* ordered HfSe0.5Te1.5 (space group P3m1): r2SCAN+rVV10 density ρ 7.649 g/cm^3, nearest-neighbor distance averaged over all atoms 2.829 Å, a-axis length 3.836 Å, lattice constant c 13.95 Å, average distance from the Hf site to its 6 nearest neighbors 2.848 Å
* Mo3Ir (space group Pm-3n), +1.2% biaxial strain in the (001) plane: DFT (PBEsol) density ρ 13.01 g/cm^3, nearest-neighbor distance averaged over all atoms 2.547 Å, smallest first-neighbour distance of molybdenum 2.451 Å, maximum distance from Mo to its first-shell neighbors 3.053 Å, perpendicular strain ε_⊥ along the (001) normal -0.780 %
* MoVTe4 (space group P-6m2): rev-vdW-DF2 density ρ 7.223 g/cm^3, nearest-neighbor distance averaged over all atoms 2.716 Å, a-axis length 3.559 Å, lattice constant c 13.78 Å, average distance from the Te site to its 3 nearest neighbors 2.716 Å
* SnZnS2 (space group R-3m): rev-vdW-DF2 density ρ 4.130 g/cm^3, nearest-neighbor distance averaged over all atoms 2.467 Å, a-axis length 3.848 Å, lattice constant c 46.70 Å, mean first-shell distance at the S site 2.945 Å
* SrPbTi2O6 (space group I4mm): DFT (r2SCAN) density ρ 6.579 g/cm^3, nearest-neighbor distance averaged over all atoms 2.044 Å, a-axis length 5.534 Å, lattice constant c 8.020 Å, average distance from the Pb site to its 12 nearest neighbors 2.800 Å
* ordered Co2Ge0.5Si0.5 (space group P-6m2): DFT (r2SCAN) density ρ 8.653 g/cm^3, nearest-neighbor distance averaged over all atoms 2.303 Å, a-axis length 3.904 Å, lattice constant c 4.891 Å, mean first-shell distance at the Co site 2.508 Å
* wolframite-type scandium tantalate (space group P2/c): DFT (PBE) density ρ 6.703 g/cm^3, nearest-neighbor distance averaged over all atoms 1.969 Å, a-axis length 4.840 Å, unit cell dimension b 5.757 Å, lattice constant c 5.157 Å, β angle of the conventional unit cell 91.38 °
* Mg3Zn3In4N8 (space group C2): DFT (r2SCAN) density ρ 5.678 g/cm^3, nearest-neighbor distance averaged over all atoms 2.047 Å, a-axis length 12.04 Å, unit cell dimension b 6.992 Å, lattice constant c 5.853 Å, β angle of the conventional unit cell 93.84 °
* ordered Ta0.5Nb0.5N (space group I41/amd): DFT (PBEsol) density ρ 11.94 g/cm^3, nearest-neighbor distance averaged over all atoms 2.179 Å, a-axis length 4.380 Å, lattice constant c 8.753 Å, average distance from the Ta site to its 6 nearest neighbors 2.185 Å
* AuGaPAs (space group R3m): DFT (PBE) density ρ 6.847 g/cm^3, nearest-neighbor distance averaged over all atoms 2.425 Å, a-axis length 3.878 Å, lattice constant c 20.81 Å, average distance from the Au site to its 4 nearest neighbors 2.514 Å
* AlTaSe4 (space group P-6m2): PBE+D3(BJ) density ρ 6.948 g/cm^3, nearest-neighbor distance averaged over all atoms 2.575 Å, a-axis length 3.467 Å, lattice constant c 24.05 Å, average distance from the Se site to its 3 nearest neighbors 2.576 Å
* Y2AsPSe8 (space group I-4m2): DFT (PBEsol) density ρ 4.575 g/cm^3, nearest-neighbor distance averaged over all atoms 2.409 Å, a-axis length 9.314 Å, lattice constant c 7.661 Å, mean first-shell distance at the Se site 2.322 Å
* Nb (space group Fm-3m): DFT (PBEsol) density ρ 8.534 g/cm^3, nearest-neighbor distance averaged over all atoms 2.946 Å, a-axis length 4.166 Å, average distance from the Nb site to its 12 nearest neighbors 2.946 Å [measured: Nb (phase not stated): density = 8600 kg/m³, or 8.6 g/cm³ (100 K)]
* chromium monosilicide (CrSi) (space group F-43m): DFT (PBE) density ρ 3.243 g/cm^3, nearest-neighbor distance averaged over all atoms 2.370 Å, a-axis length 5.474 Å, minimum distance from Cr to any other atom 2.370 Å [measured: CrSi (B20, P213): density = 5.38 g/cm³]
* Ti7Ag3Al4 (space group P4mm): DFT (PBE) density ρ 5.479 g/cm^3, nearest-neighbor distance averaged over all atoms 2.829 Å, a-axis length 2.857 Å, lattice constant c 28.46 Å, average distance from the Ag site to its 12 nearest neighbors 2.897 Å
* Sb (space group P63/mmc): DFT (r2SCAN) density ρ 6.803 g/cm^3, nearest-neighbor distance averaged over all atoms 3.122 Å, a-axis length 4.120 Å, lattice constant c 4.043 Å, minimum distance from Sb to any other atom 3.122 Å [measured: a = 3.33, c = 5.23 Å (diffraction); Sb (rhombohedral, R-3m): density = 6.7 g/cm³ (293 K)]